Q: What does PBEsol give for Ta4CN3 (space group #6)?
A: The bulk modulus is 305 GPa.

Q: What does r2SCAN+D3(BJ) give for Ga6Se5S (space group #156)?
A: The lowest optical phonon at the zone centre (negative if imaginary) is 15.66 cm⁻¹.

Q: What does HSE06 give for kesterite Cu2MgSnS4?
A: The calculated smallest direct gap is 1.435 eV.
When Cu2MgSnS4 (I-4) is measured, the band gap is 1.55 eV (film, optical absorption).

Task: estimate the PET-OMat-S (machine-learned potential) result for TaNiGa (space group #216) (ε_biax = -1% in the (001) plane).
Answer: lowest optical phonon at the zone centre (negative if imaginary) 193.3 cm⁻¹

Q: What does SevenNet-0+D3(BJ) (machine-learned potential) give for Ba2ZnF6 (space group #164)?
A: The energy of formation is -3.38 eV/atom.

Q: What does PBEsol give for Mg3Hg2O5 (space group R-3m)?
A: The lowest optical phonon at the zone centre (negative if imaginary) is -78.66 cm⁻¹.

Q: What does r2SCAN give for RbZnGaBr6 (space group #149)?
A: The lowest optical phonon at the zone centre (negative if imaginary) is 46.94 cm⁻¹, the mean electronic relative permittivity is 3.180, the long-wavelength refractive index (mean over directions) is 1.783 and the birefringence (extraordinary less ordinary index) is -0.194.

Task: estimate the r2SCAN result for NaGaSi (space group #194).
Answer: hole mass (harmonic mean over directions) 0.195 m_e